Calculated properties

Task: estimate the HSE03 result for the (0 1 0) facet of InAlP2 in Pmc2_1, #26 (13.8 Å thick layer).
Answer: theoretical band gap Eg 1.98 eV
Experiment gives Al0.5In0.5P (alloy, F-43m) a smallest direct gap of 2.61 eV (film, 6e+17 carriers per cm³, p-type cladding layer in laser structure, photoreflectance).

Q: What does DFT (LDA) give for an ultrathin sheet of Janus SnSSe in P3m1, #156 (2-layer slab)?
A: The theoretical band gap Eg is 0.65 eV.
Experimentally, SnSSe (alloy, P-3m1) has a band gap of 1.59 eV (nanostructure, diffuse reflectance).

Q: What does DFT (LDA) give for the (010) surface of GeSiO4 in Cmmm (12.3 Å film)?
A: The theoretical band gap Eg is 2.29 eV.

Q: What does HSE06@PBE give for SrCaBr2Cl2 in R3m?
A: The theoretical band gap Eg is 5.72 eV.